DFT results

A thin film exposing the (10-10) face of Mg₆La₂Ge₃ (magnesium lanthanum germanide) (ca. 7 Å thick, in the ordered crystal's own setting, outermost Ge sites occupied by Si) was studied in HSE06, where its theoretical electronic band gap equals 0.0 eV. the Fr₂WOCl₅ (100) surface in I4mm (3.6 Å slab) was studied in HSE06, where its theoretical electronic band gap equals 0.0 eV. Within vdW-DF-cx, the (10-10) face of Mg-Ir-Cu-In compound Mg₃Ir₂CuIn₃ in P-62m (19.8 Å slab) is found to have a theoretical electronic band gap of 0.0 eV. Within HISS, the Cu-Au-In compound Cu₃Au₅In in Imm2 is found to have a theoretical electronic band gap of 0.0 eV. The (110) face of MgPtPdGe (magnesium platinum palladium germanide) in F-43m (6.6 Å slab) was studied in r²SCAN, where its theoretical electronic band gap equals 0.0 eV. The (10-10) surface of Sc4Ru3Ga in R-3m (6.5 Å film) was studied in HSEsol, where its theoretical electronic band gap equals 0.0 eV. Within HSE06, the (11-20) surface of LaYNi4Sn2 in P-6m2 (8.7 Å film) is found to have a theoretical electronic band gap of 0.0 eV. The (100) face of LaVO₃ (lanthanum vanadium oxide) in Pnma (5.5 Å slab) was studied in GGA-PBEsol (remark: not the ground state), where its theoretical electronic band gap equals 0.0 eV. Measurements on bulk LaVO3 (Pnma) find an optical gap of 1.1 eV (at an unstated temperature).